HISS run on Y4CoIrPd (space group P2/m) finished: density of states within about 0.4 eV of the Fermi level = 0.414 states/eV per atom, energy of mixing from Y4Ir2Pd and Y4Co2Pd in the R-3m structure = 2.950 meV/atom
r2SCAN meta-GGA run on Mg4STe3 (space group Pmn2_1, orthorhombic), Cl_S center, 1 in 4 finished: lattice constant a = 8.931 Å, lattice constant b = 7.697 Å, lattice constant c = 7.236 Å, mean distance from the doped site to its 4 nearest neighbours = 2.648 Å, change in volume per atom = 1.476 %
TASK run on Mg2CdSe3 (space group Cc, monoclinic), (010) slab, 6.3 Å film finished: calculated band gap = 3.79 eV
DFT (PBEsol) run on IrPt2 (space group P-3m1, trigonal) finished: energy of formation = 0.06 eV per atom
r2SCAN meta-GGA run on K5HBr4 (space group I4/mmm, tetragonal), (110) slab, 13.0 Å film finished: electron affinity = 0.91 eV
r²SCAN+D3(BJ)+SOC run on mercury oxide (HgO) (space group C2/c, monoclinic), V_O⁰ center, 36-atom cell, Hg-rich (remark: doubtful: it includes the strain energy of another functional's geometry) finished: defect formation energy = 0.43 eV
r2SCAN meta-GGA run on NbFeIrNi (space group Pmmm, orthorhombic) finished: density of states within about 0.4 eV of the Fermi level = 0.471 states/eV per atom, spin polarisation near the Fermi level = -42.57 %, largest spin moment on one atom = 2.459 μB
HISS run on MgSnZn2O4 (space group Cm), neutral Zn-on-Sn antisite, 32-atom cell finished: calculated widest gap near the Fermi level = 2.618 eV, calculated gap between filled and empty levels = 2.618 eV
DFT-LDA run on TiNb3Ga2, (010) film, about 13 Å thick (on the ordered crystal's own axes), with Zn for the outermost Ga finished: density of states within about 0.2 eV of the Fermi level = 0.809 states/eV per atom
HSEsol run on Ti5C4O (space group Immm, orthorhombic) finished: calculated band gap = 0.00 eV
DFT (PBEsol) run on WTi2VC4 (space group R3m) finished: elastic constant C33 = 543.0 GPa, elastic constant C44 = 230.6 GPa, Poisson's ratio (Hill average) = 0.223, longitudinal speed of sound in a polycrystal = 8.535 km/s, transverse speed of sound in a polycrystal = 5.097 km/s, elastic Debye temperature = 788.1 K
HSEsol run on PtCuAl (space group P-3m1) finished: density of states within about 0.4 eV of the Fermi level = 0.275 states/eV per atom
r2SCAN meta-GGA run on Ti4GaSiC2 (space group P-6m2) finished: lattice constant a = 3.062 Å, lattice constant c = 13.06 Å
SevenNet-0 (machine-learned potential) run on PdNi3In6 (space group P3m1) finished: energy of formation = -0.23 eV per atom
WC run on CsRhSe2 (space group R3m, rhombohedral), Cu_i⁰ center, 28-atom cell (remark: doubtful: the moment doesn't fit the electron count, so bands are partly filled on this k-mesh) finished: calculated widest gap near the Fermi level = 0.573 eV, calculated gap between filled and empty levels = 0.000 eV
r2SCAN meta-GGA run on AgAu3Cd2O8 (space group P-1, triclinic) finished: volume = 12.7 Å³ per atom
HSE06 hybrid DFT run on Ni3Ge, (100)-oriented film, about 9 Å thick finished: work function = 4.74 eV
DFT (PBEsol) run on Eu2PI (space group R-3m, rhombohedral) finished: volume = 29.3 Å³ per atom [expt.: volume = 32.98 Å³/atom (diffraction)]
r2SCAN meta-GGA run on Li3LaNb4O12 (space group Im-3, cubic) finished: lattice constant a = 7.677 Å
r2SCAN meta-GGA run on Zr2Pd4ZnAl (space group P-3m1, trigonal), Co_Pd center (next to 4 Pd, 3 Zn and 4 Zr), 1 in 16 finished: lattice constant a = 4.264 Å, lattice constant c = 8.558 Å, mean distance from the doped site to its 11 nearest neighbours = 2.705 Å, change in volume per atom = -0.981 %
DFT-LDA run on InPd2SbBi (space group C2/m) (remark: doubtful: it includes the strain energy of another functional's geometry) finished: energy of formation = -0.35 eV per atom
DFT (PBEsol) run on BaGa2Ge2 (space group Cmcm, orthorhombic), Ge_i⁰ center, 30-atom cell, from the pure elements finished: defect formation energy = 1.53 eV
DFT (PBEsol) run on Au6Ag15Zn10Ni2 (space group C2/m, monoclinic), middle pair finished: density of states within about 0.4 eV of the Fermi level = 0.343 states/eV per atom
r2SCAN meta-GGA run on Ag5Al7 (space group Pm, monoclinic) finished: lattice constant a = 5.653 Å, lattice constant b = 3.984 Å, lattice constant c = 9.187 Å